compound	symmetry	system	method	remark	result	experiment
rock-salt ZrN	Fm-3m	-	PBE	-	near-Fermi-level density of states (DOS, window half-width ≈ 0.2 eV) 0.328 states/eV per atom; mean Fermi velocity ⟨vF⟩ 10.31 10⁵ m/s; Voigt–Reuss–Hill shear modulus 147.8 GPa; Hill-averaged Young's modulus 367.8 GPa; elastic stiffness constant C11 513.0 GPa; elastic stiffness constant C12 102.9 GPa	shear modulus = 160 GPa, Young's modulus = 510 GPa (fcc), C11 = 471 GPa (295 K, neutron scattering), C12 = 88 GPa (rock salt)
trigonal Ge₃Pb	P3m1, trigonal	at the lattice parameters of SnGe₃	LDA	-	near-Fermi-level density of states (DOS, window half-width ≈ 0.2 eV) 0.100 states/eV per atom	-
trigonal HfSeTe	P3m1, trigonal	-	PBE	-	near-Fermi-level density of states (DOS, window half-width ≈ 0.2 eV) 0.219 states/eV per atom; mean Fermi velocity ⟨vF⟩ 4.162 10⁵ m/s	-
In	Im-3m	+2% uniaxial strain along [111]	MS2	-	near-Fermi-level density of states (DOS, window half-width ≈ 0.2 eV) 0.447 states/eV per atom; mean Fermi velocity ⟨vF⟩ 15.82 10⁵ m/s; strain-induced change in total energy 1.005 meV/atom; uniaxial stress (tension positive) -0.017 GPa	-
HfTaWN3	Imm2	-	PBEsol	-	near-Fermi-level density of states (DOS, window half-width ≈ 0.2 eV) 0.372 states/eV per atom	-
WTiS3Se	P3m1	at 6 GPa	PBEsol	-	near-Fermi-level density of states (DOS, window half-width ≈ 0.2 eV) 0.288 states/eV per atom	-
trigonal N₃NbTi₂	P3̄m1, trigonal	+2.4% equibiaxial strain in (0001)	rSCAN	-	near-Fermi-level density of states (DOS, window half-width ≈ 0.2 eV) 0.434 states/eV per atom	-
trigonal SeSnTe	P3m1, trigonal	-	r2SCAN+rVV10	-	near-Fermi-level density of states (DOS, window half-width ≈ 0.2 eV) 0.490 states/eV per atom; mean Fermi velocity ⟨vF⟩ 6.967 10⁵ m/s	-
hexagonal CoRu₅	P6̄m2, hexagonal	-	TPSS	-	near-Fermi-level density of states (DOS, window half-width ≈ 0.2 eV) 0.883 states/eV per atom; spin polarization P close to the Fermi level -3.45 %; maximum local spin moment 1.192 Bohr magnetons	-
Mg2MoB6	P6/mmm	-	r2SCAN	doubtful	near-Fermi-level density of states (DOS, window half-width ≈ 0.2 eV) 0.234 states/eV per atom	-
tetragonal O₆RuSr₂Ti	P4/mmm, tetragonal	-	revTPSS	-	near-Fermi-level density of states (DOS, window half-width ≈ 0.2 eV) 0.320 states/eV per atom	-
orthorhombic NbO₄V	Cmmm, orthorhombic	at a pressure of 16 GPa	PBE+U	-	near-Fermi-level density of states (DOS, window half-width ≈ 0.2 eV) 0.333 states/eV per atom; spin polarization P close to the Fermi level 71.17 %; maximum local spin moment 1.590 Bohr magnetons	-
tetragonal AuHf₂	I4/mmm, tetragonal	+0.75% equibiaxial strain in (001)	PBE	-	near-Fermi-level density of states (DOS, window half-width ≈ 0.2 eV) 0.381 states/eV per atom; mean Fermi velocity ⟨vF⟩ 4.619 10⁵ m/s; strain-induced change in total energy 0.983 meV/atom; ⟨σ∥⟩ (tension positive) 1.113 GPa	-
monoclinic Ge₂IrNi₃Si₂	Pm, monoclinic	at a pressure of 3 GPa	r2SCAN	-	near-Fermi-level density of states (DOS, window half-width ≈ 0.2 eV) 0.267 states/eV per atom	-
bcc molybdenum	-	-	AM05	-	near-Fermi-level density of states (DOS, window half-width ≈ 0.2 eV) 0.613 states/eV per atom; mean Fermi velocity ⟨vF⟩ 8.081 10⁵ m/s	-
monoclinic GeNi₂Si	P2₁/m, monoclinic	-	PBEsol	-	near-Fermi-level density of states (DOS, window half-width ≈ 0.2 eV) 0.265 states/eV per atom	-